First-principles data

SiC [No. 44] ((100) in-plane biaxial strain of +1.6%) was studied in PET-OMat-S (machine-learned potential), where its V/N equals 11 Å^3/atom. As measured, unstrained SiC (R3m) has a volume of 10.33 Å³/atom (diffraction).

Within BEEF-vdW, Sr3Al2As3P [No. 5] (ε_[100] = +2.4%, uniaxial) is found to have a V/N of 27 Å^3/atom.